Simulation summary

At the PET-MAD-S 1.6 (machine-learned potential) level, tetragonal ordered Cd$_{0.5}$Zn$_{0.5}$O (space group P$\bar{4}$m2, #115) shows a mean atomic volume of 14 Å^3/atom.
At the PBE level, TaWCo3Cu (space group R3m) (+0.5% biaxial strain in the (0001) plane) shows a mean atomic volume of 13 Å^3/atom.
According to PBE, monoclinic ordered Ta$_{0.75}$Nb$_{0.25}$C (space group C2/m, #12) ([001] axis strained uniaxially by +1%) has a mean atomic volume of 11 Å^3/atom.
According to PBE+D3(BJ), WMoS4 (space group P2/m) has a mean atomic volume of 17 Å^3/atom.
At the PBE level, trigonal ordered Mg$_{0.5}$Zn$_{0.5}$Se (space group P3m1, #156) ([11$\bar{2}$0] axis strained uniaxially by +0.75%) shows a mean atomic volume of 25 Å^3/atom.
According to rigid-ion Morse (force field), cubic BaZrO$_{3}$ (space group Pm$\bar{3}$m, #221) (ε$_{biax}$ = -1.5% in the (001) plane) has a mean atomic volume of 14 Å^3/atom. When unstrained BaZrO3 (Pm-3m) is measured, the volume is 14.73 Å³/atom (diffraction).
According to LDA+U, perovskite RbMnF$_{3}$ has a mean atomic volume of 14 Å^3/atom.
At the PET-OMat-S (machine-learned potential) level, PtCu3Al8 (space group C222) (-1.5% biaxial strain in the (001) plane) shows a mean atomic volume of 15 Å^3/atom.
According to SevenNet-l3i5 (machine-learned potential), hexagonal RuNi$_{5}$Cu (space group P$\bar{6}$m2, #187) has a mean atomic volume of 11 Å^3/atom.
According to r²SCAN, WC-type HfS has a mean atomic volume of 17 Å^3/atom.
At the PET-OMat-S (machine-learned potential) level, trigonal ordered ZnS$_{0.5}$Se$_{0.25}$Te$_{0.25}$ (space group P3m1, #156) shows a mean atomic volume of 23 Å^3/atom.
At the PBE level, orthorhombic Ba$_{2}$SrHf$_{3}$O$_{9}$ (space group Cmmm, #65) shows a mean atomic volume of 15 Å^3/atom.
At the PET-OMat-S (machine-learned potential) level, rhombohedral Fe$_{5}$Mn$_{3}$Pt$_{2}$ (space group R$\bar{3}$m, #166) shows a mean atomic volume of 12 Å^3/atom.
At the MACE-MPA-0 (machine-learned potential) level, rhombohedral TiCrN$_{2}$ (space group R$\bar{3}$m, #166) (pressurized to 3 GPa) shows a mean atomic volume of 9 Å^3/atom.
According to PBE+U, V2WO8 (space group Cm) has a mean atomic volume of 13 Å^3/atom.
According to PBEsol, MnFePtNi (space group P4mm) has a mean atomic volume of 13 Å^3/atom.